NiV$_{2}$O$_{6}$ (nickel(II) metavanadate) in P4$_{2}$/mnm by r2SCAN+U+rVV10 → highest magnetic moment on any atom 1.63 μ_B, magnetic polarization J 0.00 T, energy of the lowest non-ferromagnetic order relative to the ferromagnetic state -4 meV per magnetic atom
Y$_{4}$CoGa$_{3}$ in Pmm2 by DFT (r2SCAN) → highest magnetic moment on any atom 1.60 μ_B, magnetic polarization J 0.06 T, absolute value of the spin polarization at E$_{F}$ 10 %, energy of the lowest non-ferromagnetic order relative to the ferromagnetic state 5 meV per magnetic atom
V$_{3}$MoO$_{6}$ in R32 by DFT (r2SCAN) (remark: the magnetic order is undecided) → highest magnetic moment on any atom 1.51 μ_B, magnetic polarization J 0.45 T
GdBiSe$_{3}$ in R3m by r2SCAN+rVV10 (remark: the magnetic order is undecided) → highest magnetic moment on any atom 6.98 μ_B, magnetic polarization J 0.56 T, energy of the lowest non-ferromagnetic order relative to the ferromagnetic state -2 meV per magnetic atom
brownmillerite C4AF by DFT (r2SCAN) → highest magnetic moment on any atom 3.76 μ_B, magnetic polarization J 0.00 T, energy of the lowest non-ferromagnetic order relative to the ferromagnetic state -230 meV per magnetic atom
CdMnI4 in C2/m by r2SCAN+rVV10 (remark: the magnetic order is undecided) → highest magnetic moment on any atom 4.57 μ_B, magnetic polarization J 0.28 T, energy of the lowest non-ferromagnetic order relative to the ferromagnetic state -3 meV per magnetic atom
YUPt$_{6}$ in P4/mmm by DFT (r2SCAN) (remark: the magnetic order is undecided) → highest magnetic moment on any atom 1.59 μ_B, magnetic polarization J 0.13 T, absolute value of the spin polarization at E$_{F}$ 63 %
Co$_{5}$Si in Pmmn by DFT (r2SCAN) → highest magnetic moment on any atom 1.81 μ_B, magnetic polarization J 1.48 T, absolute value of the spin polarization at E$_{F}$ 58 %, energy of the lowest non-ferromagnetic order relative to the ferromagnetic state 52 meV per magnetic atom
oxyvanite (trivanadium pentoxide) by DFT (r2SCAN) → highest magnetic moment on any atom 1.42 μ_B, magnetic polarization J 0.72 T, absolute value of the spin polarization at E$_{F}$ 100 %, energy of the lowest non-ferromagnetic order relative to the ferromagnetic state 50 meV per magnetic atom; vs observed: V3O5 (P2/c): ordered moment 1.05 μB (for V, 1.5 K, neutron powder diffraction)
Mn5Co3 in Cmmm by OFR2 → highest magnetic moment on any atom 2.50 μ_B, magnetic polarization J 0.18 T, absolute value of the spin polarization at E$_{F}$ 9 %
Li$_{4}$Cr$_{5}$Ti$_{3}$O$_{16}$ in Cm by r2SCAN+U → highest magnetic moment on any atom 2.47 μ_B, magnetic polarization J 0.59 T, energy of the lowest non-ferromagnetic order relative to the ferromagnetic state 1 meV per magnetic atom
PdB$_{26}$N$_{27}$ in P1 by r2SCAN+rVV10 → highest magnetic moment on any atom 0.28 μ_B, magnetic polarization J 0.00 T, energy of the lowest non-ferromagnetic order relative to the ferromagnetic state -9 meV per magnetic atom
ErMoF$_{6}$ in Fm$\bar{3}$m by r2SCAN+U (remark: 4f moments left out) → highest magnetic moment on any atom 1.76 μ_B, magnetic polarization J 0.00 T, energy of the lowest non-ferromagnetic order relative to the ferromagnetic state -1 meV per magnetic atom
Hg$_{8}$Zn$_{3}$FeTe$_{12}$ in P1 by r2SCANh → highest magnetic moment on any atom 3.47 μ_B, magnetic polarization J 0.00 T, energy of the lowest non-ferromagnetic order relative to the ferromagnetic state -6 meV per magnetic atom
Ni$_{7}$Pd in Fm$\bar{3}$m by DFT (r2SCAN) → highest magnetic moment on any atom 0.88 μ_B, magnetic polarization J 0.73 T, absolute value of the spin polarization at E$_{F}$ 77 %, energy of the lowest non-ferromagnetic order relative to the ferromagnetic state 66 meV per magnetic atom
Bi3CuNb12O36 in P1 by DFT (r2SCAN) (remark: the magnetic order is undecided) → highest magnetic moment on any atom 0.92 μ_B, magnetic polarization J 0.03 T, energy of the lowest non-ferromagnetic order relative to the ferromagnetic state 0.0 meV per magnetic atom
La$_{5}$Si$_{3}$O$_{13}$ in P6$_{3}$/m by DFT (r2SCAN) → highest magnetic moment on any atom 0.17 μ_B, magnetic polarization J 0.00 T, energy of the lowest non-ferromagnetic order relative to the ferromagnetic state -2 meV per magnetic atom
Ba$_{2}$VO$_{4}$ in P2$_{1}$/c by hybrid DFT (HSE06) (remark: the magnetic order is undecided) → highest magnetic moment on any atom 0.69 μ_B, magnetic polarization J 0.10 T, energy of the lowest non-ferromagnetic order relative to the ferromagnetic state 0.0 meV per magnetic atom
MnCo$_{5}$Al$_{6}$ in Cmmm by DFT (r2SCAN) → highest magnetic moment on any atom 3.14 μ_B, magnetic polarization J 0.14 T, absolute value of the spin polarization at E$_{F}$ 50 %, energy of the lowest non-ferromagnetic order relative to the ferromagnetic state 10 meV per magnetic atom
Ca$_{2}$PtN$_{2}$ in I4/mmm by r2SCAN+rVV10 → highest magnetic moment on any atom 0.51 μ_B, magnetic polarization J 0.00 T, energy of the lowest non-ferromagnetic order relative to the ferromagnetic state -122 meV per magnetic atom
Zn$_{2}$Ni$_{11}$O$_{13}$ in Immm by r2SCAN+U → highest magnetic moment on any atom 1.67 μ_B, magnetic polarization J 0.00 T, energy of the lowest non-ferromagnetic order relative to the ferromagnetic state -95 meV per magnetic atom
CaMnSe$_{2}$ in R$\bar{3}$m by r2SCAN+rVV10 → highest magnetic moment on any atom 4.47 μ_B, magnetic polarization J 0.00 T, energy of the lowest non-ferromagnetic order relative to the ferromagnetic state -6 meV per magnetic atom
Y$_{6}$Bi$_{17}$FeO$_{36}$ in P1 by DFT (r2SCAN) (remark: the magnetic order is undecided) → highest magnetic moment on any atom 3.62 μ_B, magnetic polarization J 0.06 T, energy of the lowest non-ferromagnetic order relative to the ferromagnetic state 0.0 meV per magnetic atom
Heusler Co2MnGa in Fm-3m by DFT (r2SCAN) → highest magnetic moment on any atom 2.95 μ_B, magnetic polarization J 1.12 T, absolute value of the spin polarization at E$_{F}$ 20 %, energy of the lowest non-ferromagnetic order relative to the ferromagnetic state 26.3 meV per magnetic atom; vs observed: ordered moment 3 μB (L21, for Mn), saturation moment per atom 1.01 μB (cubic Heusler)